First-principles data

## ZrSnO4 [No. 47]
r2SCAN results
calculated least direct gap: 2.62 eV

## Ba2Si5N8 [No. 31]
HSE06 results
calculated least direct gap: 4.13 eV
calculated band gap with spin-orbit coupling: 4.13 eV
observed: optical gap 3.98 eV (approximate), band gap 4.43 eV (orthorhombic, powder, diffuse reflection spectroscopy)

## Ti3SnO7 [P-1]
r2SCAN results
calculated least direct gap: 1.76 eV

## zinc-blende GeSi [F-43m]
HSE06 results
calculated least direct gap: 2.50 eV
density: 3.91 g/cm³

## LuTa7O19 [No. 188]
HSE06 results
calculated least direct gap: 4.88 eV

## MgBeSi2As4 [No. 121]
HSE06 results
calculated least direct gap: 1.20 eV

## NaSr2SbO [No. 123]
HSE06 results
calculated least direct gap: 0.99 eV

## AlS [No. 194]
HSE06 results
calculated least direct gap: 3.26 eV

## Ag3SbS4 [No. 31]
HSE06 results
calculated least direct gap: 1.33 eV
density: 4.83 g/cm³
energy above competing phases: -9 meV/atom

## LiZnP [No. 216]
r2SCAN results
calculated least direct gap: 2.16 eV

## LiSbO2 [P21/c]
HSE06 results
calculated least direct gap: 3.90 eV

## Pd5P8S2 [No. 14]
HSE06 results
calculated least direct gap: 1.35 eV